| Compound | Symmetry | Method | Atomic volume [Å³/atom] | expt. |
|---|---|---|---|---|
| orthorhombic LaCuS2 | Pnma, #62 | r²SCAN | 23.4 | LaCuS2 (P21/c): volume 20.86 Å³/atom (diffraction) |